Computed values

Within PET-MAD-S 1.6 (machine-learned potential), niobium monophosphide (I41md) ((110) biaxial strain, ε = -1.5%) is found to have a cell volume per atom of 15.6 Å^3/atom. ordered Ge0.375Si0.625 (Amm2) ((001) biaxial strain, ε = +4.5%) was studied in DFT-LDA, where its cell volume per atom equals 21.4 Å^3/atom. lithium selenate (Cmcm) was studied in GGA-PBEsol, where its cell volume per atom equals 10.9 Å^3/atom. Experimentally, Li2SeO4 (R-3) has a volume of 12.41 Å³/atom (diffraction). Within PET-OMat-S (machine-learned potential), ordered HgSe0.5Te0.5 (P4/mmm) is found to have a cell volume per atom of 26.9 Å^3/atom. ZnSiO3 (Cm) was studied in GGA-PBEsol, where its cell volume per atom equals 9.9 Å^3/atom. In experiments on ZnSiO3 (C2/c), the volume is 11.05 Å³/atom (diffraction). Within GGA-PBE, Sr2ZrNbO6 (P4/mmm) (P4mm starting geometry) is found to have a cell volume per atom of 14.0 Å^3/atom. beta-gallium monosulfide was studied in r2SCAN+D4, where its cell volume per atom equals 21.6 Å^3/atom. Measurements on it find a volume of 21.57 Å³/atom (diffraction). Within DFT-LDA, ordered MoSe1.25S0.75 (Cm) is found to have a cell volume per atom of 18.7 Å^3/atom. Within PBE+D3(BJ), Mo3ReS8 (P-6m2) is found to have a cell volume per atom of 17.1 Å^3/atom. Within CHGNet 0.3.0 (machine-learned potential), HfMoN2 (P-6m2) is found to have a cell volume per atom of 10.7 Å^3/atom. Within rigid-ion Morse (force field), CrFe3O6 (R3) ((0001) biaxial strain, ε = -1%) is found to have a cell volume per atom of 9.5 Å^3/atom. cubic monostrontium ruthenate (2.5 GPa) was studied in PET-OMat-S (machine-learned potential), where its cell volume per atom equals 12.3 Å^3/atom. In experiments on SrRuO3 (Pnma) at ambient pressure, the volume is 12.08 Å³/atom (diffraction).